| Crystal | Symmetry | Method | Mean atomic volume [A^3/atom] | experiment |
|---|---|---|---|---|
| orthorhombic Al2BiLaO6 | Imm2, no. 44 | HSE06 | 11 | - |
| hexagonal Ge3Sc3Ti2 | P63/mcm, no. 193 | PBEsol | 18 | - |
| tetragonal AlInRhZr7 | P4/mmm, no. 123 | r2SCAN | 21 | - |
| Ru2Rh3 | R-3m | r2SCAN | 14 | - |
| tetragonal As2Pd2Sr | I4/mmm, no. 139 | r2SCAN | 20 | - |
| tetragonal Au4O12Si5 | I-4, no. 82 | HSE06 | 27 | - |
| rhombohedral Ca3O12PbTi4 | R-3, no. 148 | r2SCAN | 13 | - |
| Zn4V2O9 | P21 | HSE06 | 12 | volume = 12.17 Å³/atom (diffraction) |
| orthorhombic BiO3Rh | Cmcm, no. 63 | r2SCAN | 12 | - |
| Ca3SnS4 | I4132 | r2SCAN+rVV10 | 23 | - |
| tetragonal Ge2Mo2W5 | I4/mmm, no. 139 | r2SCAN | 16 | - |
| rhombohedral Cr2GaO6Rh | R3, no. 146 | HSE06 | 10 | - |